First-principles data

| Formula | Space group | Case | experiment | Functional | Remark | Result |
|---|---|---|---|---|---|---|
| La9Al3N2 | P-3m1 | Cd substituting for Al (site 2 of 2), 1 in 6 | - | r2SCAN meta-GGA | - | unit-cell parameter a 7.196 Å; cell parameter along the c axis 8.846 Å; ⟨d⟩ from the doped site to its 12 NNs 3.638 Å; volumetric strain based on volume per atom 0.541 % |
| anticotunnite Li2O | - | (010) surface, d_slab = 7.7 Å | - | HSE12s | - | calculated smallest direct gap 4.004 eV |
| K2VBr6 | C2/m | (001) surface, d_slab = 11.8 Å | - | MACE-MPA-0 (machine-learned potential) | - | surface energy per unit area 0.0 J/m^2 |
| LaPdP | P6_3/mmc | (11-20) surface, d_slab = 6.3 Å | - | DFT (PBEsol) | - | electronic DOS in a window of about ±0.2 eV centered on the Fermi energy 0.191 states/eV per atom |
| ordered GeSb2Se1.5Te2.5 | Cm | - | - | TPSS | - | calculated ε(lowest unoccupied) − ε(highest occupied) 0.180 eV |
| TaMo3Se4Te4 | Cm | neutral Te-on-Mo antisite defect (site 3 of 3), periodic cell with 24 atoms | - | HISS | - | electronic DOS in a window of about ±0.4 eV centered on the Fermi energy 0.152 states/eV per atom |
| YIrSi | Pnma | - | band gap 0 eV (a metal, no gap) | HSE06 hybrid DFT | - | calculated band gap 0.0 eV |
| ZrTiNb2N4 | P3m1 | (11-20) surface, 7.5 Å film | - | PET-OMat-S (machine-learned potential) | - | surface energy per unit area 2.2 J/m^2 |
| Al2Ga4SeS5 | Cm | - | - | DFT-LDA | doubtful: it includes the strain energy of another functional's geometry | ΔH_f -0.8 eV/atom |
| Pt4CuGa | C2/m | (100) surface, d_slab = 16.5 Å | - | r2SCAN meta-GGA | - | electronic DOS in a window of about ±0.2 eV centered on the Fermi energy 0.586 states/eV per atom |
| ordered ZrNi2In0.5Ga0.5 | P-3m1 | - | - | DFT (PBEsol) | - | elastic stiffness constant C33 240.3 GPa; elastic stiffness constant C44 55.61 GPa; ν_H 0.330; longitudinal wave velocity of the polycrystalline aggregate 5.371 km/s; polycrystalline shear wave velocity 2.706 km/s; Debye characteristic temperature from elastic data 367.1 K |
| CsHSe | - | (100) film, about 10 Å thick (on the ordered crystal's own axes), with Rb for the outermost Cs | - | HISS+SOC | - | calculated smallest direct gap 3.810 eV |
| LaNbO4 | P2/c | (010) surface, d_slab = 5.7 Å | bulk LaNbO4 (monoclinic fergusonite, C2/c): band gap 4.35 eV (powder, UV-vis diffuse reflectance) | HSE06 hybrid DFT | - | calculated band gap 5.9 eV |
| ordered Zr0.5Ti0.5TaSnTe6 | P1 | - | - | MVS | - | electronic DOS in a window of about ±0.4 eV centered on the Fermi energy 0.359 states/eV per atom |
| Ca2RuSi2 | C2/m | (001) surface, d_slab = 8.8 Å | - | r2SCAN meta-GGA | - | surface energy per unit area 1.0 J/m^2 |
| CaCu2GaGe | Imm2 | (100) surface, d_slab = 12.0 Å | - | DFT (PBEsol) | - | surface energy per unit area 1.1 J/m^2 |